First-principles data

Within HSE06@PBE, ilmenite zinc metastannate is found to have a calculated smallest direct gap of 3.353 eV. Measurements on ZnSnO3 (R-3) find a band gap of 3.7 eV (powder, optical absorption).
Within PBEsol, Ga3AlSbPAs2 (Pm) (+1.5% biaxial strain in the (001) plane, other dimensions held) is found to have a calculated smallest direct gap of 0.328 eV.
Within MS2, InGaS3 (R32, rhombohedral) is found to have a calculated smallest direct gap of 1.135 eV. In experiments on InGaS3 (P61), the band gap is 2.73 eV (imaging spectroscopic ellipsometry).
HfSn2TiO8 (C2/m, monoclinic) was studied in PBEsol, where its calculated smallest direct gap equals 1.987 eV.
Within PBEsol, NaLiNb2O6 (R3) is found to have a calculated smallest direct gap of 3.184 eV.
MoWS4 (P-6m2, hexagonal) (at 1 GPa) was studied in rSCAN, where its calculated smallest direct gap equals 1.720 eV. Experimentally, MoWS4 (alloy, P63/mmc) at ambient pressure has a smallest direct gap of 1.85 eV (photoluminescence).
MgBe2P2 (P-3m1) was studied in HSE06@PBE, where its calculated smallest direct gap equals 3.546 eV.
Sn4S5Se3 (R3m, rhombohedral) (under uniaxial strain of -1.5% in the [1-100] direction) was studied in GLLB-SC, where its calculated smallest direct gap equals 1.356 eV. When unstrained SnS1.25Se0.75 (alloy, P-3m1) is measured, the optical gap is 1.71 eV (300 K, piezoreflectance).